{"compound": "PtNi2Ge3", "space_group": "P4/mmm", "method": "r²SCAN", "volume [Å³/atom]": 14}
{"compound": "TiS", "space_group": "P63/mmc", "method": "HISS", "volume [Å³/atom]": 14, "experiment": "volume 15.18 Å³/atom (diffraction)"}
{"compound": "BaLaO2Cl", "space_group": "P4mm", "method": "r²SCAN", "volume [Å³/atom]": 26}
{"compound": "RbYIn2F6", "space_group": "R3, #146", "system": "3 GPa", "method": "HSE", "volume [Å³/atom]": 19}
{"compound": "barium zincate (BaZnO2)", "space_group": "P3121, #152", "system": "-3.6% uniaxial deformation along [0001]", "method": "r²SCAN", "volume [Å³/atom]": 17, "experiment": "unstrained BaZnO2 (P3121): volume 17.00 Å³/atom (diffraction)"}
{"compound": "BaPdO3", "space_group": "P63mc, #186", "system": "-1.2% uniaxial deformation along [11-20]", "method": "GGA-PBEsol", "volume [Å³/atom]": 15}
{"compound": "SrAg2SiSTe3", "space_group": "Cm, #8", "method": "MACE-MPA-0 (machine-learned potential)", "volume [Å³/atom]": 31}
{"compound": "MoCo2", "space_group": "Immm, #71", "system": "ε_biax = +1% in the (001) plane", "method": "GGA-PBEsol", "volume [Å³/atom]": 12}